Compound; Space group; System; experiment; Method; Result
Li₄CuCl₅; R3m, #160; -; -; HSE; theoretical E_gap 3.8 eV
Li₄ZnO₃; Imm2, #44; -; -; r²SCAN; "mass per unit volume 3.14 g/cc; energy relative to competing phases 29 meV/atom; cohesive energy of the solid 3.93 eV/atom"
barium metasilicate; Cmc2₁, #36; -; BaSiO3 (P212121): static permittivity = 11.1 (polycrystal, 92.4% dense, Hakki-Coleman resonator); r²SCAN; ε(0) 10
Ca₃Pb; Pm3̄m, #221; -; -; r²SCAN+rVV10; E_form -0.5 eV/atom
SrTlPb2; P4/mmm; -; -; GGA-PBEsol; mean atomic volume 30 Å^3/atom
LiSrSb; Pnma, #62; -; -; r²SCAN, of the electrons alone, at long wavelengths; "refractive index anisotropy (Δn) 0.051; n 2.920"
NbSiTe; P4/nmm; -; -; vdW-DF3-opt2; net magnetization 0.0 Bohr magnetons per atom
TiPN₃; Pmc2₁, #26; temperature: 300; -; r²SCAN; "κL along the highest-κ direction at 300 K (r2SCAN, BTE) 53.49 W m-1 K-1; isotope-pure κph at T = 300 K, averaged over directions (BTE, r2SCAN) 32.39 W m-1 K-1; 4-phonon to total scattering rate ratio for heat-carrying modes (phonon BTE, r2SCAN, 300 K) 7 %; Λ at κ_cum/κL = 0.5 (r2SCAN phonon BTE, 300 K) 74.4 nm"